Calculated properties

Measurements on FeCoPtNi (alloy, Fm-3m) find a saturation moment per atom of 1.452 μB (50 K, isothermal magnetization). Calculations on FeCoPtNi (Pmmm, No. 47) with LAK yield a magnetic moment per atom of 1.50 μB/atom.
With HSE, we obtain for Ba2TiMnO6 (P4/mmm, No. 123) (remark: not the ground state) a magnetic moment per atom of 0.30 μB/atom.
Calculations on HfV3Mn12 (Pmm2) with GGA-PBE yield a magnetic moment per atom of 0.48 μB/atom.
Calculations on BaFe2TiO6 (R3) with GGA-PBEsol yield a magnetic moment per atom of 0.00 μB/atom.
Calculations on CrRuCl3Br3 (R3, No. 146) with r2SCAN+rVV10 yield a magnetic moment per atom of 0.25 μB/atom.
With GGA-PBE, we obtain for HgMnAl4Se8 (F-43m) (remark: not the ground state) a magnetic moment per atom of 0.36 μB/atom.
With DFT-LDA, we obtain for CdNiO2 (Pmmm, No. 47) a magnetic moment per atom of 0.00 μB/atom.
Calculations on CrFeB2 (I41md, No. 109) (-1% [110] uniaxial strain) with GGA-PBE yield a magnetic moment per atom of 0.48 μB/atom.
With r²SCAN, we obtain for V4Co7Ge6 (Im-3m, No. 229) (using the Ti4Co7Ge6 cell parameters) a magnetic moment per atom of 0.66 μB/atom.
Calculations on LiFeO2 (lithium iron dioxide) (R3m, No. 160) with GGA-PBEsol (remark: not the ground state) yield a magnetic moment per atom of 1.16 μB/atom.
Calculations on Fe3MnB2 (Fmm2, No. 42) with GGA-PBEsol yield a magnetic moment per atom of 0.91 μB/atom.
With GGA-PBEsol, we obtain for Co2NiCu2 (Imm2, No. 44) a magnetic moment per atom of 0.76 μB/atom.